Simulation summary

Ga4P3As (space group R3m) by PBEsol → shear modulus (VRH average) 50.75 GPa, Young's modulus (Voigt–Reuss–Hill average) 125.9 GPa, C<sub>11</sub> 157.4 GPa, C<sub>12</sub> 47.47 GPa, C<sub>13</sub> 37.78 GPa
rock-salt CaS (space group Fm-3m) by PBEsol → shear modulus (VRH average) 42.13 GPa, Young's modulus (Voigt–Reuss–Hill average) 103.0 GPa, C<sub>11</sub> 139.1 GPa, C<sub>12</sub> 23.12 GPa, C<sub>44</sub> 33.94 GPa
ordered Sc<sub>0.5</sub>Al<sub>0.5</sub>N (space group P4/mmm) by PBEsol → shear modulus (VRH average) 178.1 GPa, Young's modulus (Voigt–Reuss–Hill average) 423.4 GPa, ω<sub>max</sub>(Γ) of the simulation cell 629.9 cm⁻¹, formation energy referenced to the Fm-3m phases of ScN and AlN 182.1 meV per atom, VRH Poisson's ratio 0.189, polycrystalline longitudinal elastic wave velocity v<sub>l</sub> 10.53 km/s
defect chalcopyrite cadmium indium telluride (space group I-4) by PET-OMAD-S (machine-learned potential) → shear modulus (VRH average) 13.63 GPa, Young's modulus (Voigt–Reuss–Hill average) 34.54 GPa, C<sub>11</sub> 35.45 GPa, C<sub>12</sub> 18.37 GPa, C<sub>13</sub> 19.86 GPa, C<sub>33</sub> 35.71 GPa
Cu3Au-type Pt<sub>3</sub>Sc by PET-OMAD-S (machine-learned potential) → shear modulus (VRH average) 95.74 GPa, Young's modulus (Voigt–Reuss–Hill average) 247.9 GPa, C<sub>11</sub> 294.7 GPa, C<sub>12</sub> 154.1 GPa, C<sub>44</sub> 117.7 GPa, VRH Poisson's ratio 0.294
Al<sub>2</sub>CaC<sub>2</sub> (space group P-3m1) by PET-OMat-S (machine-learned potential) → shear modulus (VRH average) 104.5 GPa, Young's modulus (Voigt–Reuss–Hill average) 243.0 GPa, C<sub>11</sub> 280.0 GPa, C<sub>12</sub> 57.82 GPa, C<sub>13</sub> 44.28 GPa, C<sub>33</sub> 235.1 GPa
hcp rhenium, external pressure of 8 GPa by PET-OMAD-S (machine-learned potential) → shear modulus (VRH average) 146.8 GPa, Young's modulus (Voigt–Reuss–Hill average) 388.1 GPa, C<sub>11</sub> 557.1 GPa, C<sub>12</sub> 262.8 GPa, C<sub>13</sub> 266.6 GPa, C<sub>33</sub> 567.0 GPa; vs lab value: Re (P63/mmc) at ambient pressure: shear modulus 178 GPa, Young's modulus 462 GPa (298 K), C11 612.6 GPa (single crystal, 298 K, adiabatic), C12 273 GPa (single crystal); Re (hexagonal, P63/mmc) at ambient pressure: C13 207.8 GPa (single crystal, 298 K), C33 717 GPa (single crystal, 293 K, ultrasonic)
half-Heusler YNiBi (space group F-43m) by PET-OMAD-S (machine-learned potential) → shear modulus (VRH average) 53.30 GPa, Young's modulus (Voigt–Reuss–Hill average) 132.9 GPa, C<sub>11</sub> 178.7 GPa, C<sub>12</sub> 41.68 GPa, C<sub>44</sub> 45.03 GPa, VRH Poisson's ratio 0.246
zinc-blende gallium(III) phosphide by PBEsol → shear modulus (VRH average) 53.54 GPa, Young's modulus (Voigt–Reuss–Hill average) 132.7 GPa, C<sub>11</sub> 135.0 GPa, C<sub>12</sub> 59.55 GPa, C<sub>44</sub> 67.70 GPa, ω<sub>max</sub>(Γ) of the simulation cell 358.9 cm⁻¹; vs lab value: shear modulus 56.5 GPa, Young's modulus 140 GPa, C11 141.2 GPa (cubic ZnS structure), C12 62.53 GPa (zincblende, single crystal, 300 K, n-type, 1-8e16 cm-3), C44 70.5 GPa (cubic, single crystal)
antifluorite dimagnesium stannide by PBE (remark: doubtful: differences from other cells or methods may come from unequal k-meshes, smearings or other settings) → shear modulus (VRH average) 27.71 GPa, Young's modulus (Voigt–Reuss–Hill average) 68.02 GPa, C<sub>11</sub> 74.27 GPa, C<sub>12</sub> 25.26 GPa, C<sub>44</sub> 30.07 GPa, VRH Poisson's ratio 0.228; vs lab value: shear modulus 34.2 GPa (Voigt average from measured stiffnesses), C11 82.4 GPa (300 K), C12 20.8 GPa (sound velocities), C44 36.6 GPa
fluorite-type Ga<sub>2</sub>Pt by PET-OMAD-S (machine-learned potential) → shear modulus (VRH average) 27.67 GPa, Young's modulus (Voigt–Reuss–Hill average) 77.27 GPa, C<sub>11</sub> 147.5 GPa, C<sub>12</sub> 112.1 GPa, C<sub>44</sub> 37.31 GPa, VRH Poisson's ratio 0.396
Pt<sub>2</sub>AgTi (space group P-6m2) by PET-OMat-S (machine-learned potential) → shear modulus (VRH average) 40.83 GPa, Young's modulus (Voigt–Reuss–Hill average) 111.5 GPa, C<sub>11</sub> 189.2 GPa, C<sub>12</sub> 107.3 GPa, C<sub>13</sub> 110.6 GPa, C<sub>33</sub> 217.2 GPa
MoVN<sub>2</sub> (space group Pmm2) by PET-OMat-S (machine-learned potential) → shear modulus (VRH average) 197.4 GPa, Young's modulus (Voigt–Reuss–Hill average) 499.9 GPa, VRH Poisson's ratio 0.266, polycrystalline longitudinal elastic wave velocity v<sub>l</sub> 8.962 km/s, shear sound speed (polycrystalline) 5.061 km/s, Debye temperature Θ<sub>D</sub> from the average sound velocity 793.6 K
alpha-gallium(III) nitride by PBEsol → shear modulus (VRH average) 106.9 GPa, Young's modulus (Voigt–Reuss–Hill average) 270.1 GPa, C<sub>11</sub> 345.3 GPa, C<sub>12</sub> 129.8 GPa, C<sub>13</sub> 94.19 GPa; vs lab value: shear modulus 120 GPa (isotropic average), Young's modulus 295 GPa (nanoindentation), C11 373 GPa (wurtzite, single crystal, GaN substrate), C12 145 GPa (298 K), C13 106 GPa (wurtzite, single crystal, bulk)
face-centered cubic metallic lead, external pressure of 2 GPa by PET-OMAD-S (machine-learned potential) → shear modulus (VRH average) 9.95 GPa, Young's modulus (Voigt–Reuss–Hill average) 27.97 GPa, C<sub>11</sub> 55.52 GPa, C<sub>12</sub> 46.00 GPa, C<sub>44</sub> 16.22 GPa, VRH Poisson's ratio 0.405; vs lab value: Pb (Fm-3m) at ambient pressure: shear modulus 5.4 GPa, C11 49.53 GPa (single crystal, 300 K), C12 39 GPa (single crystal, 300 K), C44 14.9 GPa (single crystal, 298 K, adiabatic), Poisson's ratio 0.425; Pb (fcc, Fm-3m) at ambient pressure: Young's modulus 16 GPa (298 K)
Pb<sub>3</sub>La (space group Pm-3m), external pressure of 2 GPa by PET-OMAD-S (machine-learned potential) → shear modulus (VRH average) 8.08 GPa, Young's modulus (Voigt–Reuss–Hill average) 23.07 GPa, C<sub>11</sub> 54.46 GPa, C<sub>12</sub> 53.03 GPa, C<sub>44</sub> 23.60 GPa, VRH Poisson's ratio 0.428
B3 beryllium telluride by PET-OMAD-S (machine-learned potential) → shear modulus (VRH average) 38.46 GPa, Young's modulus (Voigt–Reuss–Hill average) 94.58 GPa, C<sub>11</sub> 94.38 GPa, C<sub>12</sub> 40.22 GPa, C<sub>44</sub> 48.66 GPa, ω<sub>max</sub>(Γ) of the simulation cell 542.7 cm⁻¹; vs lab value: BeTe (F-43m): C11 89 GPa (film, Raman frequencies of folded acoustic phonons)
fluorite-type strontium dichloride, external pressure of 0.5 GPa by PBEsol → shear modulus (VRH average) 15.30 GPa, Young's modulus (Voigt–Reuss–Hill average) 40.78 GPa, C<sub>11</sub> 75.92 GPa, C<sub>12</sub> 22.88 GPa, C<sub>44</sub> 10.41 GPa; vs lab value: SrCl2 (Fm-3m) at ambient pressure: C12 16.4 GPa (195 K, ultrasonic pulse echo), C44 9.72 GPa; SrCl2 (fluorite, Fm-3m) at ambient pressure: shear modulus 14.41 GPa (298 K, Hill average of single-crystal constants, Brillouin scattering elastic constants), C11 68 GPa (single crystal, 300 K, ultrasonic)
ordered Sn<sub>0.5</sub>Ge<sub>0.25</sub>Si<sub>0.25</sub> (space group P-4m2), uniaxial strain ∥ [001]: +3% by PBEsol → shear modulus (VRH average) 31.78 GPa, Young's modulus (Voigt–Reuss–Hill average) 79.55 GPa, C<sub>11</sub> 101.8 GPa, C<sub>12</sub> 23.88 GPa, C<sub>13</sub> 35.14 GPa, C<sub>33</sub> 88.23 GPa
AlWN<sub>2</sub> (space group P3m1) by PET-OMat-S (machine-learned potential) → shear modulus (VRH average) 87.93 GPa, Young's modulus (Voigt–Reuss–Hill average) 234.5 GPa, C<sub>11</sub> 333.7 GPa, C<sub>12</sub> 184.9 GPa, C<sub>13</sub> 149.6 GPa, C<sub>33</sub> 495.7 GPa
ordered Cs<sub>0.25</sub>K<sub>0.75</sub>Cl (space group Pm-3m) by PBEsol → shear modulus (VRH average) 8.58 GPa, Young's modulus (Voigt–Reuss–Hill average) 22.06 GPa, ω<sub>max</sub>(Γ) of the simulation cell 169.7 cm⁻¹, formation energy referenced to the Fm-3m phases of KCl and CsCl 33.66 meV per atom, VRH Poisson's ratio 0.285, polycrystalline longitudinal elastic wave velocity v<sub>l</sub> 3.451 km/s
PtCu (space group P4/mmm) by PBEsol → shear modulus (VRH average) 68.76 GPa, Young's modulus (Voigt–Reuss–Hill average) 187.3 GPa, ω<sub>max</sub>(Γ) of the simulation cell 239.6 cm⁻¹, VRH Poisson's ratio 0.362, polycrystalline longitudinal elastic wave velocity v<sub>l</sub> 4.430 km/s, shear sound speed (polycrystalline) 2.061 km/s
ordered Mg<sub>0.5</sub>Zn<sub>0.5</sub>O (space group P3m1) by PBEsol → shear modulus (VRH average) 42.38 GPa, Young's modulus (Voigt–Reuss–Hill average) 114.9 GPa, C<sub>11</sub> 198.6 GPa, C<sub>12</sub> 114.0 GPa, C<sub>13</sub> 100.2 GPa
fcc platinum by EAM (force field) → shear modulus (VRH average) 42.99 GPa, Young's modulus (Voigt–Reuss–Hill average) 121.6 GPa, C<sub>11</sub> 264.8 GPa, C<sub>12</sub> 222.5 GPa, C<sub>44</sub> 68.95 GPa, VRH Poisson's ratio 0.414; vs lab value: shear modulus 61 GPa (polycrystal, 291 K, pure, cast), Young's modulus 172 GPa (fcc), C11 347 GPa (cubic, single crystal, 298 K), C12 251 GPa (fcc), C44 73.4 GPa (single crystal, 300 K, inelastic X-ray scattering), Poisson's ratio 0.39 (fcc, 293 K)